First-principles data

With HSE06@PBE, we obtain for monoclinic Ga2AlSbAs2 (Cm, monoclinic) ((001)-plane biaxial strain: -1%) a calculated direct gap E_g,dir of 1.300 eV.
When unstrained Sn (I41/amd) is measured, the volume is 27.06 Å³/atom (298 K, diffraction). Calculations on β-Sn (I41/amd) (+2% biaxial strain in the (001) plane) with GFN1-xTB (tight binding) yield a volume of 23.0 A^3/atom.
Calculations on cubic NaLiSe (F-43m, cubic) ((001)-plane biaxial strain: -1.5%) with PET-OMAD-S+D3(BJ) (machine-learned potential) yield a volume of 20.5 A^3/atom.
In the lab, unstrained CdTeMoO6 (P-421m) shows a volume of 14.05 Å³/atom (diffraction). With PBE+D3(BJ), we obtain for tetragonal CdTeMoO6 (P-42_1m, tetragonal) ((001)-plane biaxial strain: +2.4%) a volume of 14.6 A^3/atom.
With DFT (PBE), we obtain for trigonal GaB5N5P (P3m1, trigonal) ((0001)-plane biaxial strain: -2.4%) a relative change in the (0001) interplanar spacing of 0.708 %.
With DFT (PBEsol), we obtain for MgZnO2 (P3m1) (P3m1 order with 12% unlike pairs) a volume of 11.9 A^3/atom.
With rVV10, we obtain for rhombohedral HfTa2MoC4 (R3m, rhombohedral) a DOS within ~0.2 eV of E_F of 0.319 states/eV per atom.
Calculations on monoclinic W2Ti2STe7 (Cm, monoclinic) with DFT (PBE) yield a calculated electronic band gap of 0.00 eV.
With rev-vdW-DF2, we obtain for rhombohedral SnGeBi2Te5 (R3m, rhombohedral) ((0001)-plane biaxial strain: -1.5%) a volume of 32.5 A^3/atom.
Calculations on monoclinic SnGe2Si3N8 (Pm, monoclinic) (under 5 GPa) with DFT (PBEsol) (remark: doubtful) yield a hole effective mass (harmonic mean over directions) of 2.355 m_0.
Calculations on CoWP (Pnma) with r2SCAN meta-GGA yield a DOS within ~0.4 eV of E_F of 0.585 states/eV per atom.
Calculations on Cs4Au6S5 (P31m) with r2SCAN meta-GGA yield a hole effective mass (harmonic mean over directions) of 2.628 m_0.
With DFT-LDA, we obtain for orthorhombic TiVSiGe (Pmm2, orthorhombic) (remark: doubtful: it includes the strain energy of another functional's geometry) a heat of formation of -0.35 eV atom⁻¹.
With r2SCAN meta-GGA, we obtain for a 2D sheet of Sb2Se2Te (uniaxial ΔL/L_0 = +0.75% along the in-plane direction orthogonal to a shortest lattice vector) a strain energy per atom of 0.304 meV per atom and a uniaxial stress as force per unit width (positive for tension) of 0.459 N/m.
With DFT (PBEsol), we obtain for monoclinic PdNi3Ge2Si2 (Pm, monoclinic) a min. Pd–1NN distance of 2.432 angstrom and a longest Pd–neighbour distance in the first coordination sphere of 2.901 angstrom.
Experiment gives MnSe (P63mc) a volume of 24.70 Å³/atom (diffraction). With DFT-LDA, we obtain for cubic MnSe (Fm-3m, cubic) a volume of 16.8 A^3/atom.
With DFT-LDA, we obtain for cubic pyrochlore Cd2Nb2O7 (remark: doubtful: it includes the strain energy of another functional's geometry) a heat of formation of -2.44 eV atom⁻¹.
With DFT (PBEsol), we obtain for monoclinic TiNiSi4 (P2/c, monoclinic) (under 5 GPa) a longest Ti–neighbour distance in the first coordination sphere of 2.635 angstrom and a relative change in volume ΔV/V_0 of -3.821 %.
With PW91, we obtain for rhombohedral MgCdSn2O6 (R3, rhombohedral) a conduction-band effective mass of 0.22 m_0.
With DFT (PBE), we obtain for monoclinic AlIn3N4 (Cm, monoclinic) a heat of formation of -0.33 eV atom⁻¹.
With SevenNet-0 (machine-learned potential), we obtain for monoclinic SnGeSi2O8 (P2/m, monoclinic) ([010] axis strained by +3%, remaining dimensions unchanged) a strain energy per atom of 12.58 meV per atom and a uniaxial stress (+ tensile, − compressive) of 13.40 GPa.
As measured, Na3Sb (P63/mmc) has a band gap of 1.1 eV (hexagonal, Na3As type, n-type). Calculations on hexagonal Na3Sb (P6_3/mmc, hexagonal) with GW (G₀W₀@PBE) yield a calculated direct gap E_g,dir of 1.020 eV.
Calculations on trigonal CdZnSeTe (P3m1, trigonal) with DFT-LDA yield a heat of formation of -0.31 eV atom⁻¹.
With DFT (PBE), we obtain for BaPt2S3 (P41212) (+1.6% biaxial strain in the (001) plane) a calculated direct gap E_g,dir of 1.189 eV.